Calculated properties

RbCdBr3 (rubidium cadmium bromide) (space group P4/mbm, No. 127) was studied in r2SCAN meta-GGA, where its formation energy per atom equals -1.44 eV per atom. When RbCdBr3 (Pnma) is measured, the formation enthalpy is -727 kJ/mol (by solution calorimetry).
Mn2 Zr1 (space group P63/mmc, No. 194) was studied in r2SCAN meta-GGA, where its formation energy per atom equals -0.17 eV per atom. When it is measured, the formation enthalpy is -0.256 eV/atom (powder, high-temperature direct synthesis calorimetry).
Within LAK, NaBeP (space group Pnma) is found to have a formation energy per atom of -0.43 eV per atom.
half-Heusler HfRhBi was studied in r2SCAN meta-GGA, where its formation energy per atom equals -0.74 eV per atom.